Ti2InTe4 (space group P2/m) by DFT-PBEsol => formation energy from the elements -0.6 eV atom⁻¹
C₄H₁₂I₂CuN₂₀ (space group P4nc, No. 104) by r2SCAN+D3(BJ) => formation energy from the elements 0.0 eV atom⁻¹
Pt₃Ni₅ (space group P4/mmm, No. 123) by DFT-PBEsol => formation energy from the elements 0.0 eV atom⁻¹
Ga₂Al₂NP₃ (space group P3m1, No. 156) by DFT-r2SCAN => formation energy from the elements -0.6 eV atom⁻¹
Sc₄InC₂Pb (space group P6̄m2, No. 187) by PET-OMAD-S (machine-learned potential) => formation energy from the elements -0.6 eV atom⁻¹
VW₃Se₅Te₃ (space group P3m1, No. 156) by DFT-HSE06 (remark: doubtful: it includes the strain energy of another functional's geometry) => formation energy from the elements -0.3 eV atom⁻¹
MnInAsSe (space group R3m, No. 160) by DFT-r2SCAN (remark: not the ground state) => formation energy from the elements -0.6 eV atom⁻¹
TiPd₂Cu₄ (space group C2/m, No. 12) by BEEF-vdW => formation energy from the elements -0.2 eV atom⁻¹
Zr₃Pd₃Al₂Ga (space group Ama2, No. 40) by DFT (LDA) (remark: doubtful: it includes the strain energy of another functional's geometry) => formation energy from the elements -0.8 eV atom⁻¹
Ga₈N₃Sb₅ (space group P3m1, No. 156) by DFT-r2SCAN => formation energy from the elements 0.1 eV atom⁻¹
Cr₂Fe₃Sn₃ (space group Pmmm, No. 47) by DFT-PBEsol => formation energy from the elements 0.3 eV atom⁻¹
ordered LaZn₁.₅Cd₂.₅ (space group C2, No. 5) by DFT-r2SCAN => formation energy from the elements -0.3 eV atom⁻¹
LaIrAg (space group Imma, No. 74) by DFT-r2SCAN => formation energy from the elements -0.4 eV atom⁻¹
Ca₂HgO₂Br₂ (space group C2/m, No. 12) by DFT-r2SCAN => formation energy from the elements -2.2 eV atom⁻¹
ordered Ba₀.₅Ca₀.₅CoSi (space group P4mm, No. 99) by DFT-r2SCAN => formation energy from the elements -0.4 eV atom⁻¹
CoFe2Ni5 (space group Cmmm) by DFT-PBEsol => formation energy from the elements -0.1 eV atom⁻¹
Cu8Sn (space group I4/mmm) by DFT (LDA) => formation energy from the elements 0.0 eV atom⁻¹
Na₆PO₅Br (space group F4̄3m, No. 216) by MACE-MPA-0 (machine-learned potential) => formation energy from the elements -2.0 eV atom⁻¹
V₄Zr (space group I4/m, No. 87) by PET-OMat-S (machine-learned potential) => formation energy from the elements 0.1 eV atom⁻¹
Nb4Fe2NiPtSn4 (space group I-4) by DFT-r2SCAN => formation energy from the elements -0.3 eV atom⁻¹
cesium hexafluorouranate(V) (space group R3̄, No. 148) by DFT-PBEsol => formation energy from the elements -3.4 eV atom⁻¹ [observed: formation enthalpy = -2739 kJ/mol (298.15 K, solution calorimetry)]
Rb₂LaYO₄ (space group P2/m, No. 10) by mBEEF => formation energy from the elements -2.9 eV atom⁻¹
Mo₂In₂C (space group P6₃/mmc, No. 194) by DFT-PBEsol => formation energy from the elements -0.1 eV atom⁻¹
Mo₄Ru₃Ni₃ (space group P3m1, No. 156) by MACE-MPA-0 (machine-learned potential) => formation energy from the elements 0.2 eV atom⁻¹